- Sr2Co2O5 [Cc]: r²SCAN bulk modulus 105 GPa
- Sc5GeS4 [I4/m]: r²SCAN elongation of the equilibrium shape 1, flatness of the equilibrium shape 1.02, mean surface energy of the equilibrium shape 0.679 J/m², formation energy of a 5 nm particle -1.789 eV per atom, sphericity of the equilibrium shape 0.81
- Mg2Rh3Sn [Cmmm]: r²SCAN shear modulus 83 GPa, Young's modulus 210 GPa
- TaVC [P2/m], (10-2) surface: r²SCAN work function 4.5 eV
- Y7Rh2Te2 [Imm2]: r²SCAN shear modulus 29 GPa, Young's modulus 76 GPa
- Ge15TaTe8Se8 [P1]: r²SCAN formation energy -0.1 eV per atom
- CuCdAlTe3 [Cm]: HSE complexity factor of the holes in HSE06 1.3, hole mass in HSE06, in the lightest direction 0.18 mₑ, hole mass in HSE06, in the heaviest direction 1.98 mₑ, least vertical distance from the holes' band to the next, near its edge, in HSE06 0.14 eV, assured complexity factor of the holes in HSE06 1.3, assured density-of-states mass of the holes in HSE06 0.46 mₑ
- LiGeSbSe3 [P3m1]: r²SCAN+rVV10 density 5.32 g/cm³, energy above competing phases 47 meV/atom, cohesive energy 3.29 eV/atom
- SbS [Pbcn]: r²SCAN+D4 exfoliation energy 26.1 meV/Å², exfoliation energy without the dispersion term 13.44 meV/Å²
- Zr3NbC4 [R-3m], dilute-limit Cu incorporation: r²SCAN heat of solution of Cu 2.30 eV, heat of solution of Cu at saturation 2.30 eV, change of volume by one atom of Cu 9.7 Å³, excess of the heat at saturation over that from the element 0.00 eV
- Ca6PtAg5 [Cmmm], (0 1 0) face, slab: large: r²SCAN adsorption energy of H2O by r2SCAN -0.83 eV, adsorption energy of NH3 by r2SCAN -0.76 eV, adsorption energy of H2O less that of NH3 by r2SCAN -0.070 eV
- zinc-blende GaAs [F-43m]: a fit to the RPA's screening (on r²SCAN's bands) inverse range of the screening 1.20 Å⁻¹
- Bi2GeTe4 [R-3m]: r²SCANh calculated least direct gap 1.29 eV, density 7.18 g/cm³, energy above competing phases 43 meV/atom [lab value: band gap 0.2 eV, density 7.54 g/cm³ (hexagonal, experimental density)]
- Sr3WO6 [P21/c]: r²SCAN volume 15 Å³ per atom
- Ba3Ti3O8 [C2/m]: r²SCAN+rVV10 volume 14 Å³ per atom
- ZnGeO3 [C2/c]: r²SCAN (remark: with most of the surface rearranged) elongation of the equilibrium shape 1.28, flatness of the equilibrium shape 1.35, share of the equilibrium shape on its main form of face 42 %, mean surface energy of the equilibrium shape 0.91 J/m², formation energy of a 5 nm particle -1.651 eV per atom, sphericity of the equilibrium shape 0.878
- kesterite Li2CuPS4: HSE calculated band gap 3.3 eV
- Ca2(CN2)F2 [P-3m1]: HSE net magnetic moment 0.0 μB per atom
- Hf2Ti2C3 [C2/m], (0 0 1) face: r²SCAN (remark: on (001), O next to Hf and Ti, H to Hf) barrier to splitting adsorbed H2O in r2SCAN 0.03 eV
- Mg6PdIn3 [P4/mmm]: r²SCAN volume 21 Å³ per atom
- K-phase YSiO2N [C2/c]: r²SCAN density 4.17 g/cm³, energy above competing phases -1 meV/atom, cohesive energy 6.73 eV/atom
- CaNi3Al2 [P6/mmm]: r²SCAN+rVV10 formation energy -0.5 eV per atom
- Pt7Sn(SO4)8 [P-1], (0 0 1) face: r²SCAN (remark: may be polar) surface energy 0.5 J/m²
- Th2Mn12P7 [P-6]: r²SCAN+rVV10 density 7.36 g/cm³, energy above competing phases 8 meV/atom, cohesive energy 4.50 eV/atom, states at Fermi level 0.52 per eV per atom